KAlSe₂ (I4̄2d, tetragonal), at 4 GPa / HSE06 / volume 25.5 Å³ per atom
β-brass (CuZn) (Pm3̄m, cubic), +0.75% biaxial strain in the (111) plane / WC / volume 12.5 Å³ per atom; vs observed: unstrained CuZn (Pm-3m): volume 12.77 Å³/atom (diffraction)